First-principles data

[HSE12s] Hf5ZrCo2 (Cm): calculated energy band gap = 0.00 eV
[r2SCAN] Ta2VW3 (P4/mmm), neutral W vacancy (14-fold site), 24-atom cell: density of states N(E) averaged over approximately EF ± 0.4 eV = 0.857 states/eV per atom
[HSE06] BaPdI4O12 (P1): calculated width of the largest electronic gap close to EF = 3.939 eV, calculated HOMO-LUMO energy gap ΔEHL = 3.939 eV [measured: band gap 1.97 eV (UV-vis diffuse reflectance)]
[r2SCAN] Ni2In2Bi (P3m1), (11-20) surface, 4.4 Å film: calculated energy band gap = 0.00 eV
[HSEsol] GaHgITe (P3m1), 2D sheet, thickness of 2 layers: CBM effective mass = 0.13 m0
[HISS] ordered LaAg2In0.5Ga1.5 (P-4m2), substitutional tin impurity at the indium site (SnIn), 1/4 substitution: density of states N(E) averaged over approximately EF ± 0.4 eV = 0.457 states/eV per atom
[HSE06] CaSr2Zn9 (C2/m): density of states N(E) averaged over approximately EF ± 0.4 eV = 0.393 states/eV per atom
[HISS] Si2Y3 (P4/mbm), substitutional gadolinium impurity at the yttrium site (GdY) (4-fold site), 1/18 substitution: density of states N(E) averaged over approximately EF ± 0.4 eV = 0.507 states/eV per atom, spin polarisation of the electronic states near the Fermi level = 19.86 %, total magnetic moment per cell = 11.69 Bohr magnetons, maximum spin magnetic moment on a single atom = 7.368 Bohr magnetons
[r2SCAN] LiCd2GaS4 (I-42m), Au substituting for Cd, 1 in 8 (remark: doubtful): total magnetic moment per cell = 0.340 Bohr magnetons, maximum spin magnetic moment on a single atom = 0.095 Bohr magnetons
[Stillinger-Weber (force field)] Cd4ZnSe4Te (C2): cell volume per atom = 27.7 Å³ per atom
[HSE06] Fr4RbBr5 (Immm), (100) surface, 10.2 Å film: valence band maximum below the vacuum level = 6.05 eV
[r2SCAN] Ba2CoCu2O2SSe (Cmmm) (remark: doubtful: the cell isn't fully relaxed): net magnetization = 0.32 μB per atom
[HSEsol] (001) Nb5PdRu6 surface (Immm), film thickness 12.7 Å (remark: doubtful: it includes the strain energy of another functional's geometry): specific surface energy = 3.03 J/m2
[HISS] Ir4VW3 (Imm2) (remark: doubtful: it includes the strain energy of another functional's geometry): mixing enthalpy with respect to Cmmm VIr and Cmmm WIr = 16.49 meV atom⁻¹
[r2SCAN] Cd7S4Se3 (R3), P substituting for S (site 1 of 2), 1 in 8 (remark: doubtful): total magnetic moment per cell = 1 Bohr magnetons, maximum spin magnetic moment on a single atom = 0.154 Bohr magnetons
[r2SCAN+SOC] Cu4Zn8Sn (C2/m), Hg substituting for Zn (14-fold site), 1 in 16: density of states N(E) averaged over approximately EF ± 0.4 eV = 0.283 states/eV per atom
[r2SCAN] Ru3Pt4NiAl4 (Cm), neutral Pt-on-Al antisite (next to 4 Pt and 3 Ru), 36-atom cell: mean outward relaxation of the nearest neighbours around the defect = 0.034 Å, greatest distance moved by any host atom = 0.142 Å
[r2SCAN+D3(BJ)] Zr3NbC2N2 (P-6m2), (11-20) surface, 6.3 Å film: density of states N(E) averaged over approximately EF ± 0.2 eV = 0.550 states/eV per atom
[SevenNet-l3i5 (machine-learned potential)] RhCoP (P4/nmm), (100) surface, 3.5 Å film: specific surface energy = 1.70 J/m2
[DD-RSH-CAM] ordered Sr0.5Ca0.5Mg2Al2N4 (P1): calculated energy band gap = 4.04 eV
[HSE06+D3(BJ)] In3Ga5Se4S4 (Pm) (remark: doubtful: it includes the strain energy of another functional's geometry): E_f = -0.69 eV atom⁻¹
[r2SCAN] Zr5Pb3O (P63/mcm): density of states N(E) averaged over approximately EF ± 0.4 eV = 0.520 states/eV per atom
[PBEsol+DMFT] FeSi (Pm-3m), Sn substituting for Fe, 6.25% Sn: largest screened d-shell local moment in the paramagnetic phase = 0.321 Bohr magnetons, largest instantaneous d-shell moment m_inst = 1.629 Bohr magnetons
[HSE12] La2Ni2Zn (Immm): density of states N(E) averaged over approximately EF ± 0.4 eV = 0.494 states/eV per atom